First-principles data

tetragonal Na2MgSnS4 (I-42m, #121) by r²SCAN → elastic modulus C33 117.1 GPa, elastic modulus C44 7.13 GPa, ν_VRH 0.335, longitudinal acoustic velocity (polycrystalline average) 4.006 km s⁻¹, transverse wave speed cT in a polycrystalline solid 1.996 km s⁻¹, θD from the mean sound velocity 238.6 K
monoclinic NaCu7O4 (C2/m, #12) by rSCAN → conduction-band effective mass 1.32 m₀
monoclinic Cs2CaMn2Te4 (C2/m, #12) by GGA-PBEsol → calculated Eg^dir 1.226 eV
15R-zinc(II) sulfide by Stillinger-Weber (force field) → volume per atom 20 Å³/atom [experiment: volume = 19.85 Å³/atom (15-layer polytype, diffraction)]
CO2 (P42/mnm), at 1.5 GPa by r²SCAN → calculated Eg^dir 7.776 eV
Zr4Ti4CuAg3 (Cm), +1.5% biaxial strain in the (010) plane by r²SCAN → distance from Zr to its farthest first-shell neighbor 3.144 angstrom, out-of-plane strain normal to (010) -1.726 %
monoclinic C2H4N4 (P21/c, #14), at 1 GPa by r2SCAN+D3(BJ) → volume per atom 10 Å³/atom [experiment: C2H4N4 (P21/c) at ambient pressure: volume = 10.72 Å³/atom (200 K, diffraction)]
AgAuAl2S4 (P2221) by DFT-LDA → conduction-band effective mass 0.18 m₀
monoclinic Al2SSe2 (Cc, #9), -1% uniaxial strain along [001] by DD-RSH-CAM → calculated energy gap 4.2 eV
tetragonal LuYAl6 (P4/mmm, #123) by LDA (VWN) → near-Fermi-level density of states (DOS, window half-width ≈ 0.2 eV) 0.343 states/eV per atom
rhombohedral YPdAu4 (R3m, #160) by SevenNet-0 (machine-learned potential) → volume per atom 20 Å³/atom
hexagonal BiTlSeTe (P-6m2, #187) by PET-OMat-S (machine-learned potential) → E_form -0.4 eV atom⁻¹
rhombohedral CdGa4P4S (R3m, #160) by GGA-PBEsol → min. optical phonon freq. at Γ (imag. as negative) 41.87 cm-1
monoclinic CsHSb2MoO9 (P21/c, #14), on the lattice of CsHP2MoO9 by WC → calculated energy gap 2.3 eV
Mn5CoZn4 (P4/mmm) by r²SCAN → incompressibility 102 GPa
trigonal ZrNb2Si2C5 (P3m1, #156), P3m1 order with 30% unlike pairs by HSE → near-Fermi-level density of states (DOS, window half-width ≈ 0.4 eV) 0.197 states/eV per atom
orthorhombic osmium(IV) chloride (Cmmm, #65), +2% biaxial strain in the (001) plane, other dimensions held by GW (G₀W₀@r2SCAN) → calculated energy gap 2.4 eV
cubic CaGeBr6 (Fm-3m, #225) by HSE12 → calculated energy gap 1.3 eV
triclinic Ti3Au3Zn3Al2Ga (P-1, #2) by r²SCAN → unit-cell parameter a 5.673 angstrom, b-axis lattice constant 8.723 angstrom, lattice parameter c 8.934 angstrom, D_calc 9.351 g/cc, average nearest-neighbor distance 2.753 angstrom
monoclinic NaTiPO5 (C2/c, #15) by DFT-LDA (remark: doubtful: it includes the strain energy of another functional's geometry) → E_form -3.0 eV atom⁻¹
TiCo4Al3 (P4/mmm) by PET-OMat-S (machine-learned potential) → min. optical phonon freq. at Γ (imag. as negative) 184.9 cm-1
orthorhombic TiReAs2 (Pmc21, #26) by PET-OMat-S (machine-learned potential) (remark: without LO-TO splitting) → highest phonon wavenumber at q = 0 (without LO–TO splitting) 325 cm-1
CaTiF5 (C2/c) by HISS → calculated energy gap 4.8 eV
tetragonal CoPt3 (P4/mmm, #123) by GGA-PBEsol (remark: doubtful) → MAE (positive for easy axis) 0.480 meV per atom, MAE density (easy axis if positive) 5.499 MJ/m³ [experiment: CoPt3 (phase not stated): magnetic anisotropy constant = 0.38 MJ/m³ (uniaxial perpendicular Ku, polycrystalline MBE film grown on silica at 300 C)]
trigonal InAl5P2As4 (P3m1, #156), at 0.5 GPa by DFT-LDA → conduction-band effective mass 0.34 m₀
monoclinic LaPtAu2 (C2/c, #15), at 4.5 GPa by r²SCAN → distance from Pt to its farthest first-shell neighbor 3.069 angstrom, relative change in volume ΔV/V0 -3.580 %
CsCa2BiO5 (Immm) by DD-PBE0 → calculated Eg^dir 3.760 eV
monoclinic W2MoCo2Ni7 (C2/m, #12) by HSE12s → calculated energy gap 0.0 eV
tetragonal Nb4Mn (I4/m, #87) by HSE → near-Fermi-level density of states (DOS, window half-width ≈ 0.2 eV) 0.744 states/eV per atom, Hill-averaged shear modulus GH 40.94 GPa, polycrystalline Young's modulus (Hill) 114.7 GPa, elastic modulus C11 234.5 GPa, elastic modulus C12 179.1 GPa, elastic modulus C13 156.0 GPa
tetragonal La2CoGa8 (P4/mmm, #123), +2% uniaxial strain along [100], other dimensions held by PET-OMat-S (machine-learned potential) → elastic strain energy 3.019 meV per atom, axial stress under uniaxial loading (tensile positive) 2.312 GPa
Gd3AlO (P-4m2), at 6 GPa by GGA-PBEsol → near-Fermi-level density of states (DOS, window half-width ≈ 0.4 eV) 0.817 states/eV per atom, maximum atom-resolved spin moment 6.898 μB
cubic BaBi2 (Fd-3m, #227) by BLYP → volume per atom 40 Å³/atom